Computed values

KLi2Sb [R3m, No. 160] was studied in SCAN (remark: doubtful: it includes the strain energy of another functional's geometry), where its formation energy equals -0.63 eV per atom.

Within PBEsol, Ag2CdTe4V [I-42m, No. 121] (-1% uniaxial strain along [001]) is found to have a volume of 30.4 Å³ per atom.

Within MACE-MPA-0 (machine-learned potential), AgSeTeY [Cmm2, No. 35] is found to have a bulk modulus of 42 GPa.

Within r2SCAN, MgHgO2 [R-3m] (+2% uniaxial strain along [1-100], other dimensions held) is found to have an energy relative to the unstrained cell of 2.173 meV/atom and a uniaxial stress, positive in tension of 2.924 GPa.

wurtzite boron phosphide was studied in GW (G₀W₀@HSE06), where its calculated smallest direct gap equals 3.932 eV. When BP (F-43m) is measured, the smallest direct gap is 4.25 eV (film, photo- and electroreflectance).

Within r2SCAN+D3(BJ), BrCl2Sc [P1, No. 1] is found to have a formation energy of -2.39 eV per atom.

BiIn4 [P-3m1, No. 164] was studied in r2SCAN, where its lowest optical phonon at the zone centre (negative if imaginary) equals 15.10 cm⁻¹.

Within PBEsol, CNVW [Pmn21, No. 31] (on the lattice of NbWCN) (remark: doubtful) is found to have an electron-phonon coupling constant λ of 0.091 and an electrons' mean free path at 300 K of 20.14 nm.